When geikielite (magnesium titanium trioxide) is calculated with PBE (remark: doubtful), the hole mass (harmonic mean over directions) is 2.623 m_e.
When rhombohedral GaTlCo4Re2 (R-3m, rhombohedral) is calculated with PET-OMat-S (machine-learned potential) (remark: not the ground state), the shear modulus (Hill average) is 47.74 GPa, the Young's modulus (Hill average) is 131.1 GPa, the elastic constant C11 is 313.6 GPa, the elastic constant C12 is 154.1 GPa, the elastic constant C13 is 123.9 GPa and the elastic constant C33 is 188.0 GPa.
When NbW2Mo2 (Fmmm) (-1% uniaxial strain along [100]) is calculated with PET-MAD-S 1.6 (machine-learned potential), the energy relative to the unstrained cell is 1.266 meV/atom and the uniaxial stress, positive in tension is -2.501 GPa.
When PbTiO3 (R32) is calculated with PBE, the volume is 13.9 Å³ per atom. In experiments on PbTiO3 (P4mm), the volume is 12.63 Å³/atom (diffraction).
We ran r2SCAN+D3(BJ) on tetragonal Si3C (P-4m2, tetragonal) (+2.4% biaxial strain in the (001) plane) and found that its density of states within about 0.2 eV of the Fermi level is 0.054 states/eV per atom.
When cubic ordered Si0.5Sn0.375Ge0.125 (P-43m, cubic) is calculated with MACE-MPA-0 (machine-learned potential), the formation energy is 0.13 eV per atom.
We ran PET-OMat-S (machine-learned potential) on α-wolfram and found that its bulk modulus is 293 GPa. Experiment gives it a bulk modulus of 311 GPa (293 K).
We ran PBEsol on cubic ordered PbZr0.5Ti0.5O3 (Fm-3m, cubic) (at 2.5 GPa) and found that its volume is 12.9 Å³ per atom.
We ran PBEsol on a sheet of GeS and found that its calculated smallest direct gap is 1.452 eV.
When tetragonal barium manganese arsenide (I4/mmm, tetragonal) (+1% biaxial strain in the (110) plane) is calculated with PBEsol, the calculated band gap is 0.00 eV. In experiments on unstrained BaMn2As2 (I4/mmm), the band gap is 0.86 eV (single crystal, infrared transmission).
We ran MACE-MPA-0 (machine-learned potential) on Al2AsSb (P-4m2) (on the lattice of Ga2AsSb) and found that its bulk modulus is 56 GPa.
We ran PBE on rhombohedral ordered Ga0.5Al0.5P (R3m, rhombohedral) and found that its shear modulus (Hill average) is 48.94 GPa, its Young's modulus (Hill average) is 121.9 GPa, its elastic constant C11 is 153.8 GPa, its elastic constant C12 is 47.59 GPa and its elastic constant C13 is 38.14 GPa.
We ran MACE-MPA-0 (machine-learned potential) on Hf3CN2 (I4/mmm) and found that its elastic constant C44 is 161.0 GPa, its Poisson's ratio (Hill average) is 0.252, its longitudinal speed of sound in a polycrystal is 6.218 km/s, its transverse speed of sound in a polycrystal is 3.579 km/s and its elastic Debye temperature is 519.5 K.
When trigonal ordered Hg0.5Zn0.5S (P3m1, trigonal) is calculated with PBEsol, the formation energy is -0.46 eV per atom.
We ran PBEsol on tetragonal HfTi2PbO6 (P4/mmm, tetragonal) and found that its density is 8.441 g/cm³, its mean distance to the nearest neighbour is 2.073 Å, its lattice constant a is 3.735 Å, its lattice constant c is 8.144 Å and its mean distance from the Hf site to its 12 nearest neighbours is 2.466 Å.
When orthorhombic ordered Hf0.6Zr0.2Ti0.2N (Imm2, orthorhombic) (+1.5% biaxial strain in the (001) plane, other dimensions held) is calculated with PBE, the density of states within about 0.2 eV of the Fermi level is 0.358 states/eV per atom, the energy relative to the unstrained cell is 9.433 meV/atom and the mean in-plane stress, positive in tension is 8.651 GPa.
We ran WC on rhombohedral Al4NiCoRu2 (R-3m, rhombohedral) (remark: doubtful: it includes the strain energy of another functional's geometry) and found that its formation energy is -0.67 eV per atom.
When orthorhombic ordered Ba0.5Sr0.5Al4 (Cmmm, orthorhombic) is calculated with PBEsol (remark: without LO-TO splitting), the highest zone-center phonon frequency is 378 cm⁻¹.
We ran PET-OMAD-S (machine-learned potential) on trigonal Cd2MgS2Se (P3m1, trigonal) and found that its volume is 25.1 Å³ per atom.
We ran PBEsol on a 2D slab of ordered MoS0.5Se1.5 (+1.5% biaxial strain in its plane) and found that its energy relative to the unstrained cell is 6.223 meV/atom and its mean in-plane stress, positive in tension is 2.138 N/m.
When tetragonal ordered Hf0.75Zr0.25O2 (P-4m2, tetragonal) is calculated with SevenNet-l3i5 (machine-learned potential), the volume is 11.4 Å³ per atom.
We ran HSE06@PBE on a 2D slab of tungsten(IV) selenide and found that its calculated band gap is 2.14 eV.
We ran PBE on a 2D slab of ordered Hf0.5Zr0.5S0.75Se1.25 (remark: doubtful: it includes the strain energy of another functional's geometry) and found that its formation energy is -1.43 eV per atom.
When Ta3NbO10 (Pm) (-2.4% biaxial strain in the (010) plane) is calculated with HSE06@PBE, the calculated band gap is 3.62 eV.